## scheelite-type BaMoO4 (space group I41/a)
B3LYP results
calculated largest spacing between adjacent energy levels near the Fermi level: 6.051 eV
calculated electronic gap between occupied and empty levels: 6.051 eV
expt.: optical gap = 4.5 eV (scheelite, powder, ball-milled 5 h at 500 rpm, crystallite size 24 nm, UV-Vis absorption)

## Y3Sc2InN6 (space group P-3m1), neutral antisite Sc on the Y sublattice (site 1 of 2), calculated in a cell of 36 atoms
DD-RSH-CAM results
calculated largest spacing between adjacent energy levels near the Fermi level: 1.516 eV
calculated electronic gap between occupied and empty levels: 1.516 eV

## Li2MgBr4 (space group Cmmm), I on the Br site (5-fold site), doped with 3.12% iodine
r2SCAN results
calculated largest spacing between adjacent energy levels near the Fermi level: 5.186 eV
calculated electronic gap between occupied and empty levels: 5.186 eV

## KYGeS4 (space group P21)
HSE06 results
calculated largest spacing between adjacent energy levels near the Fermi level: 3.515 eV
calculated electronic gap between occupied and empty levels: 3.515 eV
expt.: band gap = 3.15 eV

## Al2TeSe (space group P3m1), Zn on the Al site (site 2 of 4), sublattice concentration 1/16
LDA results
remark: doubtful: the moment doesn't fit the electron count, so bands are partly filled on this k-mesh
calculated largest spacing between adjacent energy levels near the Fermi level: 0.556 eV
calculated electronic gap between occupied and empty levels: 0.000 eV

## HgZn3S3Te (space group Cm), neutral S vacancy (site 3 of 3), calculated in a cell of 32 atoms
RS-DDH results
calculated largest spacing between adjacent energy levels near the Fermi level: 1.115 eV
calculated electronic gap between occupied and empty levels: 1.115 eV

## rutile titania (space group P42/mnm), Br on the O site, doped with 6.25% bromine
HSE06 results
calculated largest spacing between adjacent energy levels near the Fermi level: 3.220 eV
calculated electronic gap between occupied and empty levels: 0.000 eV
cell spin magnetic moment: 1 Bohr magnetons
largest atomic spin magnetic moment: 0.179 Bohr magnetons
expt.: undoped TiO2 (rutile, P42/mnm): band gap = 3.0 eV (bulk)

## Ba2AuInO4 (space group P4/mmm), Al on the In site, sublattice concentration 1/4
HISS results
calculated largest spacing between adjacent energy levels near the Fermi level: 3.494 eV
calculated electronic gap between occupied and empty levels: 3.494 eV

## Sr2MnAsO6 (space group I4/m), neutral Mn vacancy, calculated in a cell of 40 atoms
HSE06 results
calculated largest spacing between adjacent energy levels near the Fermi level: 1.038 eV
calculated electronic gap between occupied and empty levels: 1.038 eV
cell spin magnetic moment: 9 Bohr magnetons
largest atomic spin magnetic moment: 2.768 Bohr magnetons

## MgCdSeTe (space group R3m), Bi on the Cd site, sublattice concentration 1/16
r2SCAN results
remark: doubtful: the moment doesn't fit the electron count, so bands are partly filled on this k-mesh
calculated largest spacing between adjacent energy levels near the Fermi level: 1.559 eV
calculated electronic gap between occupied and empty levels: 0.000 eV

## BiAs2S4 (space group P1), Te on the As site (site 4 of 4), sublattice concentration 1/8
rev-vdW-DF2 results
calculated largest spacing between adjacent energy levels near the Fermi level: 0.827 eV
calculated electronic gap between occupied and empty levels: 0.142 eV

## CdS (space group P63mc)
HSE06 results
calculated largest spacing between adjacent energy levels near the Fermi level: 1.952 eV
calculated electronic gap between occupied and empty levels: 1.952 eV
expt.: CdS (sphalerite, F-43m): band gap = 2.42 eV (298 K)

## Bi6WO12 (space group R-3), H on the O site (next to 1 W), sublattice concentration 1/24
HSE06 results
calculated largest spacing between adjacent energy levels near the Fermi level: 3.631 eV
calculated electronic gap between occupied and empty levels: 0.000 eV

## LuPO4 (space group I41/a)
r2SCAN+D3(BJ)-ATM results
calculated largest spacing between adjacent energy levels near the Fermi level: 6.592 eV
calculated electronic gap between occupied and empty levels: 6.592 eV
expt.: LuPO4 (I41/amd): band gap = 8.27 eV (approximate)

## In4GaAl3Sb8 (space group Fmm2), neutral Al-on-In antisite, 32-atom cell
TM results
calculated largest spacing between adjacent energy levels near the Fermi level: 0.585 eV
calculated electronic gap between occupied and empty levels: 0.585 eV

## Rb4MoS4 (space group P-43m)
HSEsol results
remark: doubtful
calculated largest spacing between adjacent energy levels near the Fermi level: 1.529 eV